Simulation summary

## SeTeW, two-dimensional (2D) nanosheet
DFT (PBE) results
lattice constant a: 3.361 Å
lattice constant b: 6.285 Å
mean distance to the nearest neighbour: 2.635 Å
height between the outermost atoms: 3.774 Å
shortest distance from Te to its first shell of neighbours: 2.852 Å
longest distance from Te to its first shell of neighbours: 2.855 Å

## Pt3PdGeSi3 (Pm), +1.5% biaxial strain in the (010) plane
DFT (PBE) results
lattice constant a: 5.784 Å
lattice constant b: 3.553 Å
lattice constant c: 6.176 Å
density: 11.10 g/cm³
mean distance to the nearest neighbour: 2.461 Å
shortest distance from Ge to its first shell of neighbours: 2.534 Å

## Cr₂K₄O₇Rb₂ (#14)
PBE+U results
lattice constant a: 6.748 Å
lattice constant b: 9.297 Å
lattice constant c: 11.42 Å
β of the conventional cell: 124.1 °

## N₅Nb₃Ta₂ (#12), pressure: 4 GPa
r2SCAN meta-GGA results
lattice constant a: 10.38 Å
lattice constant b: 3.053 Å
lattice constant c: 7.639 Å
density: 11.09 g/cm³
mean distance to the nearest neighbour: 2.149 Å
shortest distance from N to its first shell of neighbours: 2.073 Å

## As₂Ga₃Sb (#156), (0001)-plane biaxial strain: -2%
DFT (PBE) results
lattice constant a: 4.098 Å
lattice constant c: 20.66 Å
density: 5.314 g/cm³
mean distance to the nearest neighbour: 2.505 Å
shortest distance from Sb to its first shell of neighbours: 2.586 Å
longest distance from Sb to its first shell of neighbours: 2.682 Å

## β-Ga₂O₃ (#12), (001)-plane biaxial strain: +2%
DFT (PBE) results
lattice constant a: 12.72 Å
lattice constant b: 3.149 Å
lattice constant c: 5.829 Å
density: 5.497 g/cm³
mean distance to the nearest neighbour: 1.899 Å
shortest distance from Ga to its first shell of neighbours: 1.863 Å
experimental value: Ga2O3 (beta (monoclinic), C2/m): a = 12.214, b = 3.037, c = 5.798 Å (on the paper's own axes); unstrained Ga2O3 (β, C2/m): density 5.9 g/cm³

## LiNbS₂ (#187), (0001)-plane biaxial strain: -1%
DFT (PBEsol) results
lattice constant a: 3.254 Å
lattice constant c: 26.84 Å
density: 4.425 g/cm³
mean distance to the nearest neighbour: 2.459 Å
shortest distance from Nb to its first shell of neighbours: 2.459 Å
longest distance from Nb to its first shell of neighbours: 2.527 Å

## CrF₇K₂Ni (#74)
PBE+U results
lattice constant a: 7.598 Å
lattice constant b: 10.76 Å
lattice constant c: 8.021 Å

## Hg₂P₂Pb (#115), pressure: 3 GPa
DFT (PBE) results
lattice constant a: 3.835 Å
lattice constant c: 7.804 Å
density: 9.699 g/cm³
mean distance to the nearest neighbour: 2.790 Å
shortest distance from Hg to its first shell of neighbours: 2.738 Å
longest distance from Hg to its first shell of neighbours: 2.813 Å

## 10H-CSi (#156)
DFT (PBEsol) results
lattice constant a: 3.080 Å
lattice constant c: 25.20 Å
density: 3.216 g/cm³
mean distance to the nearest neighbour: 1.886 Å
shortest distance from Si to another atom: 1.885 Å
experimental value: a = 3.079, c = 25.184 Å (α-CSi X, hexagonal); CSi (hexagonal, P63mc): density 3.16 g/cm³

## AuGaTe₂ (#129), (001)-plane biaxial strain: +1.5%
DFT (PBE) results
lattice constant a: 4.199 Å
lattice constant c: 11.54 Å
density: 8.520 g/cm³
mean distance to the nearest neighbour: 2.874 Å
shortest distance from Ga to its first shell of neighbours: 2.866 Å
longest distance from Ga to its first shell of neighbours: 2.969 Å

## As₅Ga₃In₃P (#25), uniaxial strain ∥ [001]: -0.75%
r2SCAN meta-GGA results
lattice constant a: 4.144 Å
lattice constant b: 12.41 Å
lattice constant c: 5.832 Å
density: 5.309 g/cm³
mean distance to the nearest neighbour: 2.486 Å
shortest distance from Ga to its first shell of neighbours: 2.396 Å

## CN₃V₂W₂ (#25), (001)-plane biaxial strain: +2%
DFT (PBEsol) results
lattice constant a: 2.805 Å
lattice constant b: 2.876 Å
lattice constant c: 9.565 Å
density: 11.27 g/cm³
mean distance to the nearest neighbour: 2.119 Å
shortest distance from W to its first shell of neighbours: 2.102 Å

## CN₂NbW₂ (#8), (001)-plane biaxial strain: -0.75%
DFT (PBEsol) results
lattice constant a: 7.510 Å
lattice constant b: 2.875 Å
lattice constant c: 5.803 Å
density: 13.57 g/cm³
mean distance to the nearest neighbour: 2.165 Å
shortest distance from W to its first shell of neighbours: 2.166 Å

## MoO₉W₂ (#65), (001)-plane biaxial strain: +0.8%
DFT (PBEsol) results
lattice constant a: 7.466 Å
lattice constant b: 12.90 Å
lattice constant c: 3.799 Å
density: 5.515 g/cm³
mean distance to the nearest neighbour: 1.906 Å
shortest distance from Mo to its first shell of neighbours: 1.900 Å

## AgAl (#166), (0001)-plane biaxial strain: +2.4%
DFT (PBEsol) results
lattice constant a: 2.990 Å
lattice constant c: 12.98 Å
density: 6.683 g/cm³
mean distance to the nearest neighbour: 2.768 Å
shortest distance from Ag to its first shell of neighbours: 2.768 Å
longest distance from Ag to its first shell of neighbours: 2.990 Å

## matlockite (ClFPb) (#129)
DFT (PBEsol) results
lattice constant a: 4.061 Å
lattice constant c: 7.185 Å
density: 7.332 g/cm³
mean distance to the nearest neighbour: 2.698 Å
shortest distance from Cl to its first shell of neighbours: 3.056 Å
longest distance from Cl to its first shell of neighbours: 3.565 Å
experimental value: a = 4.106, c = 7.23 Å (matlockite, 299 K, X-ray diffraction), density 7.05 g/cm³ (tetragonal, 298 K)

## AlLuO₃ (#160), (0001)-plane biaxial strain: -3%
DFT (PBE) results
lattice constant a: 3.281 Å
lattice constant c: 18.23 Å
density: 7.324 g/cm³
mean distance to the nearest neighbour: 1.953 Å
shortest distance from O to its first shell of neighbours: 1.888 Å
strain normal to the (0001) plane: 3.020 %
experimental value: unstrained AlLuO3 (perovskite, Pnma): density 8.34 g/cm³ (single crystal)

## wurtzite MgTe, (0001)-plane biaxial strain: -4.5%
DFT (PBEsol) results
lattice constant a: 4.357 Å
lattice constant c: 7.715 Å
density: 3.978 g/cm³
mean distance to the nearest neighbour: 2.739 Å
shortest distance from Mg to its first shell of neighbours: 2.739 Å
longest distance from Mg to its first shell of neighbours: 2.774 Å
experimental value: unstrained MgTe (wurtzite, P63mc): a = 4.54, c = 7.39 Å (298 K), density 3.85 g/cm³

## O₆Pb₂TiZr (#123), pressure: 1.5 GPa
DFT (PBEsol) results
lattice constant a: 4.043 Å
lattice constant c: 8.002 Å
density: 8.244 g/cm³
mean distance to the nearest neighbour: 2.135 Å
shortest distance from O to its first shell of neighbours: 1.900 Å
longest distance from O to its first shell of neighbours: 2.101 Å

## AsNb₂P₃ (#8), uniaxial strain ∥ [001]: -2.25%
DFT (PBE) results
lattice constant a: 9.015 Å
lattice constant b: 3.324 Å
lattice constant c: 7.489 Å
density: 5.929 g/cm³
mean distance to the nearest neighbour: 2.507 Å
shortest distance from P to its first shell of neighbours: 2.330 Å

## MoS₂Se₆W₃ (#156), (0001)-plane biaxial strain: +1.6%
PBE+D3(BJ) results
lattice constant a: 3.299 Å
lattice constant c: 25.07 Å
density: 8.330 g/cm³
mean distance to the nearest neighbour: 2.503 Å
shortest distance from Mo to its first shell of neighbours: 2.427 Å
longest distance from Mo to its first shell of neighbours: 2.540 Å

## Cr₄Si₂Y (#136)
DFT (PBE) results
lattice constant a: 7.060 Å
lattice constant c: 4.025 Å

## tetragonal AgGaS₂
DFT (PBE) results
lattice constant a: 5.772 Å
lattice constant c: 10.62 Å
density: 4.540 g/cm³
mean distance to the nearest neighbour: 2.378 Å
shortest distance from Ag to its first shell of neighbours: 2.563 Å
longest distance from Ag to its first shell of neighbours: 2.563 Å
experimental value: a = 5.74, c = 10.27 Å (experiment), density 4.7 g/cm³ (chalcopyrite, 298 K)